## Au5Ag5Sn2 [C2/m, no. 12], Cd at the Au position (next to 7 Ag, 3 Au and 2 Sn), sublattice concentration 1/15
r2SCAN meta-GGA results
unit cell dimension a: 13.05 Å
cell parameter along the b axis: 4.153 Å
length of lattice vector c: 9.279 Å
avg. dopant–NN distance (12 neighbors): 2.967 Å
ΔV/V (per-atom volumes): 0.486 %

## Sc7CoBr12 [R-3, no. 148], Hf at the Sc position (next to 5 Br and 1 Co), with 7.14% hafnium
r2SCAN meta-GGA results
unit cell dimension a: 13.93 Å
length of lattice vector c: 9.602 Å
avg. dopant–NN distance (6 neighbors): 2.723 Å
ΔV/V (per-atom volumes): -0.429 %

## Ti3InN [R-3m, no. 166], S at the N position, sublattice concentration 1/7
r2SCAN meta-GGA results
unit cell dimension a: 5.995 Å
length of lattice vector c: 7.334 Å
avg. dopant–NN distance (6 neighbors): 2.329 Å
ΔV/V (per-atom volumes): 4.026 %

## A15 Ta3Sn, Cr at the Ta position, sublattice concentration 1/24
r2SCAN meta-GGA results
unit cell dimension a: 5.275 Å
avg. dopant–NN distance (14 neighbors): 3.044 Å
ΔV/V (per-atom volumes): -1.029 %

## MgMoF5 [C2/c, no. 15], Sc at the Mg position, sublattice concentration 1/4
r2SCAN meta-GGA results
remark: not the ground state
unit cell dimension a: 8.656 Å
cell parameter along the b axis: 6.538 Å
length of lattice vector c: 7.295 Å
avg. dopant–NN distance (5 neighbors): 2.011 Å
ΔV/V (per-atom volumes): 0.573 %

## MgLa2Y [I-4m2, no. 119]
r2SCAN meta-GGA results
unit cell dimension a: 5.032 Å
length of lattice vector c: 10.28 Å

## AgCu2 [Cm, no. 8]
r2SCAN meta-GGA results
remark: doubtful: a label or description may not fit the structure that was computed
unit cell dimension a: 3.929 Å
cell parameter along the b axis: 3.925 Å
length of lattice vector c: 15.79 Å

## Fe7Ga [I4/mmm]
r2SCAN meta-GGA results
unit cell dimension a: 4.065 Å
length of lattice vector c: 11.51 Å

## L21 TiCo2Al, Pb at the Al position, sublattice concentration 1/8
r2SCAN meta-GGA results
unit cell dimension a: 5.848 Å
avg. dopant–NN distance (8 neighbors): 2.625 Å
ΔV/V (per-atom volumes): 2.534 %

## Ti2CrGa2 [P4/mbm, no. 127]
r2SCAN meta-GGA results
unit cell dimension a: 6.693 Å
length of lattice vector c: 3.556 Å
D_calc: 5.988 g cm⁻³
mean nearest-neighbor separation: 2.560 Å
mean nearest-neighbour (NN) distance of chromium for a coordination number of 4: 2.615 Å

## Cu2HPS4 [P1, no. 1]
DFT (PBEsol) results
unit cell dimension a: 4.975 Å
cell parameter along the b axis: 5.077 Å
length of lattice vector c: 6.202 Å
D_calc: 3.685 g cm⁻³
mean nearest-neighbor separation: 1.936 Å
mean nearest-neighbour (NN) distance of copper for a coordination number of 4: 2.266 Å

## pyrochlore scandium disilicate [Fd-3m, no. 227]
r2SCAN meta-GGA results
unit cell dimension a: 9.301 Å
D_calc: 4.261 g cm⁻³
mean nearest-neighbor separation: 1.845 Å
mean nearest-neighbour (NN) distance of silicon for a coordination number of 6: 1.781 Å
lab value: a = 9.287 Å (powder, X-ray diffraction), density 4.28 g/cm³ (pyrochlore)

## LiNi2P2 [I4/mmm, no. 139]
r2SCAN meta-GGA results
unit cell dimension a: 3.736 Å
length of lattice vector c: 9.130 Å
lab value: a = 3.764, c = 9.202 Å (diffraction)

## Cu3BiS4 [I-42m, no. 121]
r2SCAN meta-GGA results
unit cell dimension a: 5.470 Å
length of lattice vector c: 10.80 Å

## vanadium oxydifluoride (VOF2) [P1, no. 1]
r2SCAN meta-GGA results
unit cell dimension a: 5.098 Å
cell parameter along the b axis: 5.129 Å
length of lattice vector c: 9.128 Å

## Sr2Pt3Sn [R-3m], Ba substituting for Sr, 1 in 8
r2SCAN meta-GGA results
unit cell dimension a: 5.817 Å
length of lattice vector c: 13.29 Å
avg. dopant–NN distance (16 neighbors): 3.401 Å
ΔV/V (per-atom volumes): 1.012 %

## Y2TeSe [P4mm, no. 99]
r2SCAN meta-GGA results
unit cell dimension a: 4.144 Å
length of lattice vector c: 6.254 Å

## Mg2AgO6I [R3]
r2SCAN meta-GGA results
unit cell dimension a: 5.304 Å
length of lattice vector c: 14.52 Å

## FeRh2In [Fm-3m], Ag substituting for Rh, 1 in 16
r2SCAN meta-GGA results
unit cell dimension a: 6.226 Å
avg. dopant–NN distance (8 neighbors): 2.732 Å
ΔV/V (per-atom volumes): 0.951 %

## BaZnCr2O8 [R-3, no. 148]
r2SCAN meta-GGA results
unit cell dimension a: 5.034 Å
length of lattice vector c: 21.85 Å

## CdZn2S3 [P63mc, no. 186], Al at the Zn position (site 2 of 2), sublattice concentration 1/16
r2SCAN meta-GGA results
unit cell dimension a: 3.919 Å
length of lattice vector c: 19.51 Å
avg. dopant–NN distance (4 neighbors): 2.316 Å
ΔV/V (per-atom volumes): 0.959 %

## Ge2As2Te5 [P-3m1, no. 164], Cr at the Ge position, sublattice concentration 1/8
r²SCAN+rVV10 results
unit cell dimension a: 4.102 Å
length of lattice vector c: 16.75 Å
avg. dopant–NN distance (6 neighbors): 2.833 Å
ΔV/V (per-atom volumes): -1.064 %

## Cd4Zn2Se3Te3 [P3m1, no. 156]
r2SCAN meta-GGA results
unit cell dimension a: 4.374 Å
length of lattice vector c: 21.58 Å

## NbTaGe2Sb2 [P4mm, no. 99]
r2SCAN meta-GGA results
unit cell dimension a: 3.735 Å
length of lattice vector c: 8.206 Å
D_calc: 9.610 g cm⁻³
mean nearest-neighbor separation: 2.757 Å
mean nearest-neighbour (NN) distance of tantalum for a coordination number of 9: 2.836 Å

## MgCd3S4 [P-4m2, no. 115]
r2SCAN meta-GGA results
unit cell dimension a: 4.124 Å
length of lattice vector c: 11.62 Å

## Cu2Ga2SeTe3 [C2, no. 5]
r2SCAN meta-GGA results
unit cell dimension a: 13.15 Å
cell parameter along the b axis: 5.934 Å
length of lattice vector c: 5.924 Å

## RhPtGa4 [P4/mmm, no. 123]
r2SCAN meta-GGA results
unit cell dimension a: 4.167 Å
length of lattice vector c: 5.885 Å

## Mg2FeGa3 [P63/mmc, no. 194]
r2SCAN meta-GGA results
unit cell dimension a: 5.250 Å
length of lattice vector c: 8.222 Å

## Ti4N5 [I4/m, no. 87], W at the Ti position, sublattice concentration 1/16
r2SCAN meta-GGA results
unit cell dimension a: 6.657 Å
length of lattice vector c: 4.141 Å
avg. dopant–NN distance (6 neighbors): 2.082 Å
ΔV/V (per-atom volumes): 0.181 %

## Mg2CdZn3Te6 [P1, no. 1], Cu at the Mg position (site 2 of 2), sublattice concentration 1/4
r2SCAN meta-GGA results
unit cell dimension a: 4.359 Å
cell parameter along the b axis: 7.282 Å
length of lattice vector c: 11.76 Å
avg. dopant–NN distance (4 neighbors): 2.602 Å
ΔV/V (per-atom volumes): -2.538 %

## SrZn2Al5 [Immm, no. 71], Cd at the Al position (7-fold site), sublattice concentration 1/20
r2SCAN meta-GGA results
unit cell dimension a: 4.201 Å
cell parameter along the b axis: 7.324 Å
length of lattice vector c: 10.01 Å
avg. dopant–NN distance (7 neighbors): 2.817 Å
ΔV/V (per-atom volumes): 0.687 %

## Zn2V3O8 [C2/m], Nb substituting for V (site 1 of 2), 1 in 6
HSE06 hybrid DFT results
unit cell dimension a: 10.55 Å
cell parameter along the b axis: 5.754 Å
length of lattice vector c: 5.020 Å
avg. dopant–NN distance (6 neighbors): 1.970 Å
ΔV/V (per-atom volumes): 2.908 %